DFT results

Q: What does a collision-limit estimate on ωB97M-V//PBE0-D3(BJ) give for the gas-phase reaction TaCl4(dmp) → TaCl4 + dmp (dmp: 3-dimethylaminopropyl) (remark: not checked against measurements)?
A: The upper bound on log10(k∞/s⁻¹) at 200 °C is -11.4, the upper bound on log10(k∞/s⁻¹) at 300 °C is -5.7 and the upper bound on log10(k∞/s⁻¹) at 400 °C is -1.6.

Q: What does RPBE on r2SCAN+rVV10 geometries give for tetragonal (P4mm) PbTiO3(001) sandwiched between SrO-terminated SrRuO3(001) electrodes under short-circuit conditions (17-cation-layer film, TiO2 termination, biaxial epitaxial strain of -1%, SrRuO3 (cubic perovskite) strained to the film lattice, abrupt monodomain model) (remark: not checked against measurements; sensitive to spin; carriers spilled into the film in r2SCAN+rVV10, so barriers and fields reflect a pinned band edge, not the interface)?
A: The Ez in the film (+z along the out-of-plane polarization) is -4.7 MV/cm.

Task: estimate the B3LYP-D4/C-PCM with no outer waters result for AlF5(H2O)²⁻ (aq) (octahedral structure, 2S + 1 = 1).
Answer: maximum harmonic frequency ω_max 3824 cm-1

Q: What does r2SCAN + Boltzmann transport with a constant mean free path give for tetragonal BaPd2Sb2 in P4/nmm (r2SCAN lattice parameters and atomic positions) (remark: this method missed its lab check; the bands' parts of the mean Hall coefficient nearly cancel, so unequal scattering could change even its sign; so anisotropic that a polycrystal's value can lie far from the mean)?
A: The single-band carrier concentration at 295 K from the absolute value of the mean RH is 6.73 ×10²² cm⁻³ and the Hall mobility at 295 K normalized to a 1 nm mean free path is 0.527 cm2/V·s.

Task: estimate the GGA-PBEsol result for a single Cu adatom on Ta(110) with Pt in a quarter of its top layer (remark: not checked against measurements; the added element's arrangement is assumed).
Answer: lowest hopping diffusion barrier 0.493 eV

Q: What does r2SCAN+rVV10 give for pseudomorphic Fe/Nb(110) (remark: this method missed its lab check on wetting)?
A: The ΔE per atom for adding monolayer 1 from unstrained bulk metal (< 0 for wetting) is 0.32 eV, the incremental formation energy per atom of layer 2 vs. unstrained bulk metal is 0.13 eV, the incremental formation energy per atom of layer 3 vs. unstrained bulk metal is 0.34 eV, the γ(1 ML/substrate) − γ(bare substrate), with μ_metal = E_bulk is 0.66 J/m2, the adsorption energy per atom of the first monolayer, free-atom reference (positive = exothermic) is 4.57 eV and the burial energy per atom of the first monolayer, below the substrate's top layer is 0.12 eV.

Q: What does ωB97X-D3(BJ) give for gaseous SiF2(OtBu)⁺ (singlet, cation of: (tert-butoxo)difluorosilicon)?
A: The Hirshfeld charge of the silicon atom is 0.96 e, the net charge on each F atom from Hirshfeld population analysis is -0.09 e and the OtBu Hirshfeld charge is 0.22 e.

Task: estimate the r2SCAN+rVV10//rev-vdW-DF2 result for the surface dissociation step SiCl2I2* + * → SiCl2I* + I* on Co/Si-terminated CoSi(100) (remark: the same calculation in rev-vdW-DF2 missed its lab check; an adsorbed state has a lower form, perhaps behind a barrier; the slab's lower magnetic state isn't used).
Answer: activation barrier relative to the adsorbed reactant 0.21 eV

Task: estimate the rev-vdW-DF2 result for solid Bi(Me)3 (molecular crystal, SG P-1, 2 f.u./primitive cell) (remark: this method missed its lab check on differences between like compounds; this functional's sublimation energies depend on the pseudopotentials).
Answer: sublimation energy excluding zero-point and thermal contributions 48.0 kJ/mol, molar sublimation enthalpy Δ_subH_m(298 K) 43.7 kJ/mol, cohesive energy of the crystal relative to unrelaxed molecules 50.0 kJ/mol and single-molecule energy change on optimisation in vacuo from the solid-state geometry -2.1 kJ/mol

Task: estimate the r2SCAN+rVV10 result for polar orthorhombic (space group No. 29) ZrO2 with Ge on 3.12% of cation sites and uncompensated V_O on 1.56% of the O sublattice (σ = 0, Zr31GeO63 SQS (one configuration), homogeneous P reversal through P4_2/nmc).
Answer: VTS per cation 34.04 Å³ and computed VBM–CBM gap (at the transition state) 3.10 eV

Task: estimate the DD-PBE0 on HSE06 geometries result for a missing C atom next to a substitutional B impurity at the Si site in 4H-silicon carbide (4H polytype, charge 0, spin 1/2, on the hexagonal site of C and the quasi-cubic site of Si, about Cs symmetry, nucleus: Si with 3 C at 1.88 Å, with the most spin).
Answer: net spin within the atom's Voronoi cell 0.392 electrons

Task: estimate the rev-vdW-DF2//r2SCAN+rVV10 result for the reaction Cl(surface) + HF(g) → F(surface) + HCl(g) on 2×1-reconstructed Si0.5Ge0.5(100) surface, one Cl per dimer atom, after 4.9 Cl per square nanometre are replaced by F (periodic surface cell, 1.23 nm² in area) (remark: r2SCAN+rVV10 missed its lab check on metals; a rebuilt layer, which a real surface needn't reach; one random arrangement of the alloy).
Answer: mean reaction energy between zero coverage and this coverage -0.13 eV and incremental reaction energy, averaged from 3.3 per nm² up to this coverage -0.13 eV

Task: estimate the HSE06 on r2SCAN geometries result for an O atom (bonded to 3 In and 1 Ga; to 3 In without the defect; 2.75 Å from the defect) at an O vacancy holding one H (charge -1; as H on metal; the missing O was bonded to 2 In and 1 Ga; nearest metals Ga at 2.1 Å, Ga at 2.3 Å, In at 2.6 Å, In at 2.8 Å and In at 3.5 Å) in amorphous-phase InGaZnO4 (remark: such values missed their lab check; a learned potential made the glass; it may ionize in a larger cell; metals trap two of the electrons, and in HSE06 such forms are almost never as stable as charge +1).
Answer: C_Q (e²qQ/h) of ¹⁷O 1.05 MHz

Q: What does r²SCAN give for a Zn atom (neighbours O at 1.82, 1.93 and 2.05 Å; nearest metal Zn at 2.51 Å; 2.3 Å from the defect) at an O vacancy (charge +1; the missing O was bonded to 1 Ga and 3 Zn; nearest metals Zn at 2.0 Å, Zn at 2.1 Å, Zn at 2.3 Å, Zn at 3.0 Å and Ga at 3.0 Å) in amorphous Ga-Zn mixed oxide with a molar Ga-to-Zn ratio of 1:2 (remark: a learned potential made the glass; this form is never the stable one in HSE06)?
A: The s contribution to the local spin moment in the PAW sphere is 0.020 electrons, the p-orbital spin population in the atom's PAW sphere is 0.037 electrons and the spin-up minus spin-down d occupation in the atom's PAW sphere is 0.017 electrons.

Q: What does r²SCAN give for C15 Bi2K (remark: without dispersion, so weakly bound layers or chains may lie too far apart)?
A: The a-axis lattice constant is 9.519 Å.
Measurements on it find a = 9.501 Å (synchrotron powder XRD).

Task: estimate the PBE0-D3(BJ)//ωB97X-D3(BJ) result for the gas-phase dissociative ionization e⁻ + GaH2Ph → GaHPh + H⁺ + 2 e⁻ (remark: not checked against measurements).
Answer: Eth (thermochemical, 0 K) 16.96 eV

Q: What does HSE06-D3//r2SCAN+rVV10 give for adsorbed GeH4 on a fluorinated monoclinic ZrO2 (-111) surface carrying 18.0 F atoms per nm² (molecular adsorption, coverage 0.75 nm⁻²) (remark: not checked against measurements; the surface is metastable, as it has a lower form)?
A: The ΔE_ads (negative means binding) is -0.39 eV.

Task: estimate the transition-state theory on r2SCAN+rVV10 result for the reaction HfCl4 → HfCl3* + Cl* at a full inhibitor layer of methanesulfonic acid (bound by MeSO3H → CH3SO3* + ½ H2; 6.1 per nm²) on bare tungsten(110) (surface cell area 1.48 nm², p = 10 Pa) (remark: not checked against measurements; a product has no bond to the surface, and might desorb; an inhibitor lifts off the surface, over an unknown barrier; from a constrained structure, not a true saddle; includes a rearrangement of the surface; the inhibitors move aside, over an unknown barrier; with estimated vibrations).
Answer: log kb (base 10, backward reaction, s⁻¹) at 250 °C 5.8

Task: estimate the GGA-PBEsol result for the Σ83 (119)[1-10] symmetric tilt grain boundary in diamond-cubic Ge (remark: not checked against measurements; a lower structure may exist; may depend on the cell's size).
Answer: grain boundary energy per unit area 0.407 J/m2

Q: What does r2SCAN-D4//ωB97X-D3(BJ) give for the gas-phase dissociative electron attachment e⁻ + SeCl(NHMe) → Se(NHMe)⁻ + Cl (remark: not checked against measurements)?
A: The Eth (thermochemical, 0 K) is 1.32 eV.

Task: estimate the transition-state theory on r2SCAN+rVV10 result for the reaction Hf(NMe2)4 → HfC4H12N2* + C2H6N* + C2H6N* (Hf(NMe2)4 = tetrakis(dimethylamido)hafnium) at a full inhibitor layer of butanethiol (bound by BuSH → C4H9S* + H*; 0.7 per nm²) on dehydrated amorphous SiO2 with 1.4 free OH groups per nm² and strained, exposed Si atoms (surface cell area 1.45 nm², p = 10 Pa) (remark: not checked against measurements; an unconfirmed saddle; one patch of a glass that a learned potential made; the slab has a lower form; with estimated vibrations).
Answer: log10 of the prefactor of the reaction from the adsorbed state in s⁻¹ at 250 °C 13.1 and log10(k/s⁻¹) from the adsorbed state at 250 °C 3.7

Q: What does LAK + Boltzmann transport with a constant mean free path give for cubic lutetium dodecaboride in Fm-3m (r2SCAN lattice parameters and atomic positions) (remark: the same calculation in r2SCAN missed its lab check)?
A: The ordinary Hall coefficient for ωcτ ≪ 1 at 295 K (RH < 0 for electrons) is -4.65 ×10⁻¹⁰ m³/C.

Q: What does r2SCAN+rVV10 give for gadolinium-doped Al0.67Sc0.33N, hexagonal BN-like polymorph with planarity enforced, 8.33% cation-site doping (zero pressure, one Al28Sc16Gd4N48 SQS)?
A: The effective CN of Al is 4.4, the average bond distance of Al to its bonded neighbors is 1.982 Å, the effective CN of Sc is 4.7, the average bond distance of Sc to its bonded neighbors is 2.123 Å, the effective CN of Gd is 4.9 and the average bond distance of Gd to its bonded neighbors is 2.258 Å.

Task: estimate the GGA-PBEsol result for hafnium-doped wurtzite Zn0.67Mg0.33O (4.17% of the cation sites) with 4.17% compensating cation vacancies (cell and ions relaxed to zero stress, one Zn28Mg16Hf2O48 SQS cell, single ferroelectric domain) (remark: the same calculation in r2SCAN+rVV10 missed its lab check).
Answer: piezo coefficient d33 30.6 pm/V, piezo coefficient d31 -11.5 pm/V, piezo coefficient d15 -8.8 pm/V and piezoelectric strain coefficient d33,f of a laterally clamped film, along c 13.32 pm/V